Simulation summary

With DFT-PBE, we obtain for Br substituting for S in LiGaS2 (I-42d) (1 in 16) a substitution energy of 1.40 eV.

Calculations on ordered CsMg$_{0.5}$Zn$_{0.5}$F$_3$ (Fm-3m) with PBEsol+U yield a calculated band gap of 5.68 eV.

Calculations on an ultrathin sheet of ordered MoS$_{1.5}$Se$_{0.5}$ (P2$_1$/m) (layer count 2) with DFT (LDA) yield an electron affinity of 4.24 eV.

Calculations on a neutral vacancy on the In sublattice in ordered In$_{0.25}$Ga$_{0.75}$Se (P3m1) (32 atoms/cell) with PBE+D3(BJ) yield a mean outward shift of the defect site's first shell of neighbours of 0.071 Å and a largest shift of a host atom of 1.232 Å.

Calculations on a sheet of Sn3TeSSe4 with PBE0@PBE (remark: doubtful) yield an ionization energy of 6.05 eV.

With DFT-PBE, we obtain for Fe$_2$PtNi intermetallic (C2/m) a formation energy of -0.08 eV/atom.

With DFT-PBEsol, we obtain for titanium monosilicide (TiSi) (Cmmm) a volume of 14.1 Å³/atom.

With HSE06@PBE, we obtain for a (11-20)-oriented ordered Cd$_{0.5}$Zn$_{0.5}$Te surface (P3m1) (9.0 Å thick film) a calculated smallest direct gap of 2.400 eV.

Calculations on the (110) surface of HfGeTe4 (Cmc21) (7.7 Å film) with DFT-PBEsol yield an ionization energy of 4.85 eV.

With SevenNet-l3i5 (machine-learned potential), we obtain for a (010)-oriented ordered W$_{0.75}$Mo$_{0.25}$ surface (Immm) (6.7 Å thick film) a surface energy of 2.91 J/m2.

Calculations on yttrium iridium carbide (YIrC$_2$) (Amm2) with PET-MAD-S 1.6 (machine-learned potential) yield a volume of 13.4 Å³/atom.

Calculations on a neutral Cu interstitial in rhombohedral Sb2Se3 (R-3m) (35-atom cell, Sb-rich) with RPBE (remark: doubtful: it includes the strain energy of another functional's geometry) yield a formation energy of 1.21 eV.

With DFT-PBEsol, we obtain for a (001) slab of chromium monoboride (CrB) (~7 Å thick, outermost Cr replaced by W) (remark: doubtful) a density of states within about 0.2 eV of the Fermi level of 0.778 states/eV per atom.

Calculations on a (010) slab of TaMo$_4$ intermetallic (Fmmm) (9.1 Å thick film) with DFT-PBE yield a surface energy of 2.72 J/m2.

With RPBE, we obtain for a (100)-oriented HfSiS surface (P4/nmm) (3.5 Å thick film) (remark: doubtful: it includes the strain energy of another functional's geometry) a surface energy of 0.80 J/m2.

Calculations on ordered W$_{0.5}$Mo$_{0.5}$S$_2$ (Pmmn) with PET-OMat-S+D3(BJ) (machine-learned potential) yield a volume of 17.6 Å³/atom.

With r²SCAN+rVV10, we obtain for a (110) slab of hafnium cobalt silicide (HfCoSi) (thickness: approx. 8 Å, indexing: ordered cell) a density of states within about 0.2 eV of the Fermi level of 0.667 states/eV per atom and a largest spin moment on one atom of 0.002 μB.

Calculations on ordered Ga$_{0.75}$Al$_{0.25}$As$_{0.5}$P$_{0.25}$Sb$_{0.25}$ (Pm) with PET-OMat-S (machine-learned potential) yield a bulk modulus of 60 GPa.

With DFT-PBEsol, we obtain for a (10-10) slab of lutetium monosulfide (LuS) (P6$_3$/mmc) (15.7 Å thick film) a mean distance to the nearest neighbour of 2.662 Å, a distance between the film's outermost nuclei of 14.50 Å and a shortest distance between two atoms of 2.619 Å.

With AM05, we obtain for a (11-20) slab of tantalum lead selenide (TaPbSe$_2$) (P-6m2) (10.2 Å thick film) (remark: doubtful) a density of states within about 0.2 eV of the Fermi level of 0.345 states/eV per atom.

With DFT-PBEsol, we obtain for a substitutional Al impurity in diamond cubic silicon (1 of 32 replaced) a substitution energy of 0.88 eV.

With DFT-PBEsol, we obtain for Li4Al3GaO8 (P1) a mean electron effective mass of 0.46 m_e.

Calculations on a neutral Zn self-interstitial in ordered Mg$_{0.4}$Cd$_{0.2}$Zn$_{0.4}$O (R3m) (30-atom simulation cell, with respect to the elemental phases) with revTPSS (remark: doubtful: it includes the strain energy of another functional's geometry) yield a formation energy of 1.53 eV.

Calculations on LaMnSi (P4/nmm) with rVV10 yield a density of states within about 0.2 eV of the Fermi level of 0.718 states/eV per atom, a spin polarisation near the Fermi level of -58.45 % and a largest spin moment on one atom of 1.896 μB. As measured, it has an ordered moment of 3.27 μB (powder, for Mn, 1.4 K, neutron diffraction).